First-principles data

r²SCAN run on NbTa2N3 in R32, No. 155 finished: mean atomic volume = 10.8 Å3/atom
GGA-PBEsol run on SnSb2Te4, 2D slab, +3% in-plane uniaxial strain perpendicular to the shortest lattice vector finished: average nearest-neighbor distance ⟨d_NN⟩ = 3.043 Å, thickness t measured between outermost atomic centres = 10.89 Å, minimum distance from Te to its nearest neighbors = 2.983 Å, maximum first-shell bond length around tellurium = 3.170 Å, in-plane lateral strain = -0.663 %
SevenNet-l3i5 (machine-learned potential) run on Mg14SiAs in Amm2, No. 38 finished: bulk modulus K = 34 GPa
GGA-PBEsol run on MnVAs2Br2 in Pm, +3% shear strain between [010] and [001] (remark: doubtful) finished: DOS within ~0.2 eV of E_F = 0.418 states/eV per atom, spin polarization near the Fermi level = 7.43 %
rSCAN run on ScRuNi2O6 in R3 (remark: not the ground state) finished: computed band gap = 0.67 eV
CHGNet 0.3.0 (machine-learned potential) run on titanium dioxide (anatase), uniaxially strained by +0.5% along [110] finished: mean atomic volume = 11.7 Å3/atom; vs experimental value: unstrained TiO2 (I41/amd): volume 11.37 Å³/atom (298 K, diffraction)
GGA-PBE run on L12 Ni3Mn, uniaxially strained by -1% along [111] finished: cell length a = 3.559 Å, volumetric mass density = 8.512 g cm⁻³, average nearest-neighbor distance ⟨d_NN⟩ = 2.506 Å, minimum distance from Mn to its nearest neighbors = 2.506 Å, maximum first-shell bond length around manganese = 2.527 Å, mean lateral strain ε_lat = 0.205 %; vs experimental value: unstrained Ni3Mn (Pm-3m): a = 3.59 Å (295 K)
GW (G0W0@PBE) run on CuAu-ordered Ga2PAs in P-4m2, No. 115 finished: computed direct band gap = 1.869 eV; vs experimental value: GaP0.5As0.5 (alloy, F-43m): smallest direct gap 2.04 eV (polycrystal, 1e+17 carriers per cm³, 300 K, electroreflectance)
GGA-PBE run on In5S5Cl in P21/m, No. 11, (001) in-plane biaxial strain of +1.5% finished: maximum first-shell bond length around sulfur = 2.740 Å, lattice strain Δd/d_0 of the (001) planes = -1.774 %
GGA-PBE run on Sn6GeSi9 in R3m, -1.5% uniaxial strain along [11-20] finished: elastic strain energy = 1.773 meV per atom, uniaxial stress (tension positive) = -1.255 GPa
GGA-PBEsol run on GaLiCs2H4F2 in C2/m, No. 12, uniaxially strained by -1% along [001] finished: maximum first-shell bond length around hydrogen = 1.722 Å, mean lateral strain ε_lat = 0.087 %
GGA-PBE run on magnesium hafnate in Cmce, No. 64 finished: harmonic mean of the directional hole effective masses = 1.459 m0
PBE+D3(BJ) run on HfSSe in P3m1, No. 156, uniaxially strained by -4.5% along [0001], zero transverse strain finished: average nearest-neighbor distance ⟨d_NN⟩ = 2.571 Å, minimum distance from Hf to its nearest neighbors = 2.527 Å, maximum first-shell bond length around hafnium = 2.658 Å
HSE06@PBE run on SrSi6N8 in Imm2, No. 44 finished: computed direct band gap = 4.934 eV
HSE06@PBE run on WMoS2Se2 in P3m1 finished: computed direct band gap = 2.126 eV; vs experimental value: WMoS2Se2 (alloy, P63/mmc): optical gap 1.74 eV (nanostructure, UV-Vis absorbance)
AM05 run on Al2CuCo2Ni in P-4m2, No. 115 finished: total magnetic moment per atom = 0.21 μ_B/atom